Crystal, Symmetry, Theory, Result, measured
(11-20) AlGeP surface, P3m1, r2SCAN+rVV10, γ_surf 1.21 J/m2, -
CuYSi, P63/mmc, DFT (r2SCAN), volume 18.6 Å³/atom, volume = 18.49 Å³/atom (diffraction)
CuZn7Ni8O16, C2/m, r2SCAN+U, ΔEf -1.35 eV per atom, -
(100) RuNbB3 surface, Cmcm, DFT (r2SCAN), r2SCAN-calculated energy of nondissociative adsorption of H2O -0.93 eV, -
Ca3TlN, Pm-3m, r2SCAN+rVV10, modulus of rigidity 39 GPa; elastic modulus 95 GPa, -
NbHf7Zn16O32, C2/m, DFT (r2SCAN), volume 12.7 Å³/atom, -
YHf3Ir2, Fd-3m, DFT (r2SCAN), modulus of rigidity 36 GPa; elastic modulus 98 GPa, -
Rh3GdB, Pm-3m, DFT (r2SCAN), magnetic moment 1.27 Bohr magnetons per atom, "saturation moment per atom = 1.384 μB (cubic perovskite, powder, in a saturating field, SQUID magnetometry)"
Co2Fe, P4/mmm, DFT (r2SCAN), volumetric mass density 8.58 g/cc; decomposition energy ΔEd (compound minus competing phases) 11 meV atom⁻¹; atomization energy per atom 4.83 eV per atom; DOS at the Fermi level 0.70 per eV per atom, -
Sn7FeHg8Ag16Se8S24, Cm, r2SCAN+rVV10, bulk modulus K 51 GPa, -
HgBeSe2, I-42d, r2SCAN with spin-orbit coupling, spin-orbit split-off energy ΔSO (r2SCAN) 0.347 eV; spin splitting at the top of the valence band with the r2SCAN meta-GGA 16 meV; r²SCAN linear spin-splitting constant α_VBM 0.34 eV Å; Rashba character of the spin texture around the valence band maximum in r²SCAN 0.00 %; r2SCAN share of the spin texture along one axis near the VBM 50 %, -
K2Te, Fm-3m, r2SCAN+rVV10, ΔEf -1.21 eV per atom, -